DFT results

At the hybrid DFT (HSE06) level, the TiGeO4(010) surface (No. 65) (9.6 Å film) shows an E_vac − E_VBM of 8.53 eV.
According to vdW-DF2, a sheet of TaS2 (R-3m) (4 layers) has an electron work function of 5.27 eV. As measured, TaS2 (P63/mmc) has a work function of 5.6 eV.
According to hybrid DFT (HSE06), C2Si (No. 156) (under -1.2% of biaxial strain in the (0001) plane ({111} on the underlying cubic axes)) has a computed largest eigenvalue gap in the neighborhood of the Fermi level of 2.081 eV and a computed energy of the lowest unoccupied state relative to the highest occupied state of 2.081 eV.
At the DFT (PBEsol) level, a (11-20) film of TaN (about 7 Å thick, with W for the outermost Ta) shows an electron work function of 4.85 eV.
At the PBE0@PBE level, the (010) surface of Sr2HfO4 (Pbam) (5.2 Å film) shows an electron affinity (EA) of 1.04 eV.
According to DFT (PBEsol), the PdSeS(010) surface (No. 14) (5.8 Å film) has an average distance from each atom to its closest neighbor of 2.264 Å, a height difference between the highest and lowest nuclei in the film of 4.843 Å and a min. internuclear distance of 2.127 Å.
At the DFT (r2SCAN) level, the dhcp aluminum(0001) surface (No. 194) (7.1 Å film) shows an average distance from each atom to its closest neighbor of 2.808 Å, a height difference between the highest and lowest nuclei in the film of 4.661 Å and a min. internuclear distance of 2.808 Å.
At the DFT (PBEsol) level, the Ga2NAs(11-20) surface (No. 156) (7.1 Å film) shows a γ_surf of 0.13 J m⁻².
According to DFT (r2SCAN), the point defect Ga_Sn in La5Sn3 (No. 193) (16.7% Ga) has a lattice parameter a of 9.437 Å, a c of 7.124 Å, an average bond length at the dopant site (11 nearest neighbors) of 3.530 Å and a ΔV/V (per-atom volumes) of -1.137 %.
At the DFT (PBE) level, the IrMoO5(010) surface (No. 38) (9.9 Å film) shows a N(E) within ~0.2 eV of EF of 0.313 states/eV per atom.
At the DFT (LDA) level, a sheet of LuTaS2Se2 (Pm) (1 layer) shows an electron work function of 5.94 eV.
According to PBE+D3(BJ), a two-dimensional crystal of antimony trisulfide (Sb2S3) (No. 166) (2 layers) has an electron affinity (EA) of 5.13 eV.
At the DFT (PBE) level, Hf3ZrTi2N6 (No. 6) shows a computed electronic band gap of 0.00 eV.
According to MACE-MPA-0 (machine-learned potential), the CoNiAl2(110) surface (No. 123) (6.0 Å film) has a γ_surf of 1.78 J m⁻².
At the DFT (LDA) level, the beta′-CuZn(110) surface (12.4 Å film) (remark: doubtful: it includes the strain energy of another functional's geometry) shows a γ_surf of 1.54 J m⁻².
According to DFT (LDA), the (111) face of silicon (Si) (15.7 Å film, hydrogen-capped) has an E_surf with the bulk solid and H2 molecules as reference states of 0.015 J m⁻².
At the DFT (PBEsol) level, the AlGaN2(100) surface (No. 115) (14.1 Å film) shows an electron affinity (EA) of 3.64 eV.
According to optB86b-vdW, a two-dimensional crystal of β-indium monoselenide (1 layer) has an E_vac − E_VBM of 6.15 eV.
According to DFT (PBE), the MgSnS2(110) surface (No. 123) (11.2 Å film) has a γ_surf of 0.11 J m⁻².
According to DFT (PBE), the TiCoSi(100) surface (No. 62) (12.2 Å film) has a γ_surf of 2.66 J m⁻².
According to DFT (PBE), the TiCr2Si6(001) surface (No. 21) (19.0 Å film) (remark: doubtful) has an average distance from each atom to its closest neighbor of 2.466 Å, a height difference between the highest and lowest nuclei in the film of 17.20 Å and a min. internuclear distance of 2.363 Å.
According to DFT (PBE), Ba2CoNiO5 (No. 123) has a V/N of 13.7 Å³ per atom.
At the DFT (PBEsol) level, CsK3Ag2Bi2 (Pm) shows a ΔE_mix vs. Cmcm K2AgBi and Cmcm Cs2AgBi of 10.66 meV/atom.
According to vdW-DF, the L12 Fe3Pd(111) surface (No. 221) (4.2 Å film) has a N(E) within ~0.2 eV of EF of 1.169 states/eV per atom, a spin polarization near the Fermi level of -78.60 % and a largest local spin magnetic moment μ_spin of 2.781 μ_B.